First-principles data

When CuIn3Sb2Te2 [P-4m2] is calculated with r2SCAN+rVV10, the volume is 32.3 Å³/atom.

When tetragonal Sr$_{5}$Tl$_{3}$ [I4/mcm] is calculated with r2SCAN, the volume is 39.3 Å³/atom.

When rhombohedral RbCd$_{4}$As$_{3}$ [R$\bar{3}$m] is calculated with r2SCAN+rVV10, the volume is 26.7 Å³/atom. In the lab, RbCd4As3 (R-3m) shows a volume of 26.70 Å³/atom (200 K, diffraction).

When Dy5Mg2 [I4/mmm] is calculated with PBEsol, the volume is 27.7 Å³/atom.